TiVCN in #156
functional: PET-OMat-S (machine-learned potential)
E_f: -0.78 eV per atom

cubic GaP
functional: DFT (PBE)
CBM effective mass: 0.31 mₑ
expt.: electron mass 0.25 m_e (n-type, cyclotron mass, B along [100], pulsed-field cyclotron resonance)

α-rhombohedral B, under 5 GPa pressure
functional: DFT (PBEsol)
cell volume per atom: 7.0 A^3/atom
expt.: B (R-3m) at ambient pressure: volume 7.32 Å³/atom (diffraction)

Ga4Sb3As in #215
functional: DFT (LDA)
cell volume per atom: 26.4 A^3/atom